{"compound": "tetragonal BiOCl", "space_group": "P4/nmm", "method": "PBE+D3(BJ)", "shear modulus (Hill average) [GPa]": 30.70, "Young's modulus (Hill average) [GPa]": 78.45, "elastic constant C11 [GPa]": 133.3, "elastic constant C12 [GPa]": 68.63, "elastic constant C13 [GPa]": 37.35}
{"compound": "γ-Ge3N4", "space_group": "Fd-3m", "method": "PBEsol", "lattice constant a [Å]": 8.232, "density [g/cm³]": 6.523, "mean distance to the nearest neighbour [Å]": 1.925, "lab value": "a = 8.213 Å (powder, X-ray diffraction), density 6.57 g/cm³ (γ, spinel)"}
{"compound": "ZrSe2", "system": "two-dimensional structure", "method": "HSEsol", "theoretical band gap [eV]": 0.99}
{"compound": "Al4B4N7P", "space_group": "Pmm2", "method": "r²SCAN+D3(BJ)", "mean electron effective mass [m_e]": 0.59}